{"formula": "NiSi", "sg": "Pmmn", "case": "+1.5% shear strain between [010] and [100]", "lab value": "NiSi (Pnma): highest zone-centre phonon = 398 cm⁻¹ (film, Raman scattering at room temperature)", "xc": "HSE06 hybrid DFT", "remark": "without LO-TO splitting", "top optical phonon [cm⁻¹]": 420}
{"formula": "potassium scandium indium oxide K₂ScInO₄", "sg": "P2/m", "xc": "MACE-MPA-0+D3(BJ) (machine-learned potential)", "bulk modulus [GPa]": 98}
{"formula": "intermetallic MgMoIr₂", "sg": "P4/mmm", "xc": "GGA-PBEsol", "bulk modulus [GPa]": 210}
{"formula": "LiNbO3-type O₃SnZn", "case": "under uniaxial strain of +0.75% in the [0001] direction", "lab value": "unstrained O3SnZn (R3c): band gap = 3.4 eV", "xc": "DD-r²SCANH", "calculated smallest direct gap [eV]": 4.093}
{"formula": "Ni2In2SnSb", "sg": "P-4m2", "xc": "r2SCAN meta-GGA", "resistivity from phonons at 300 K (in the basal plane) [μΩ cm]": 14.18, "resistivity from phonons at 300 K (along c) [μΩ cm]": 21.64, "electron-phonon coupling constant λ": 0.363, "electrons' mean free path at 300 K [nm]": 10.42}
{"formula": "intermetallic Mg₃Y₆CuNi₂", "sg": "Cmmm", "xc": "GGA-PBEsol", "bulk modulus [GPa]": 52}
{"formula": "gold tantalum fluoride AuTaF₆", "sg": "P4₂/mcm", "xc": "SevenNet-0 (machine-learned potential)", "energy of formation [eV per atom]": -2.4}
{"formula": "tantalum niobium nitride TaNbN", "sg": "P4/nmm", "xc": "MACE-MPA-0 (machine-learned potential)", "elastic constant C44 [GPa]": 49.10, "Poisson's ratio (Hill average)": 0.388, "longitudinal speed of sound in a polycrystal [km/s]": 5.772, "transverse speed of sound in a polycrystal [km/s]": 2.472, "elastic Debye temperature [K]": 352.3}
{"formula": "yttrium tungsten nitride YWN₃", "sg": "R3c", "case": "under uniaxial strain of -3% in the [112̄0] direction, other dimensions fixed", "xc": "GGA-PBEsol", "remark": "without LO-TO splitting", "top optical phonon [cm⁻¹]": 1009}
{"formula": "zinc-blende CdSe", "sg": "F4̄3m", "lab value": "CdSe (P63mc): volume = 28.05 Å³/atom (diffraction)", "xc": "r2SCAN meta-GGA", "volume [Å³ per atom]": 29}
{"formula": "BaSr2As2", "sg": "P-3m1", "xc": "MACE-MPA-0 (machine-learned potential)", "shear modulus (Hill average) [GPa]": 16.22, "Young's modulus (Hill average) [GPa]": 41.56, "elastic constant C11 [GPa]": 55.53, "elastic constant C12 [GPa]": 26.12, "elastic constant C13 [GPa]": 23.72, "elastic constant C33 [GPa]": 35.31}
{"formula": "ordered Ga₀.₄Al₀.₆P₀.₆As₀.₄", "sg": "Imm2", "case": "3 GPa", "xc": "r2SCAN meta-GGA", "remark": "without LO-TO splitting", "top optical phonon [cm⁻¹]": 452}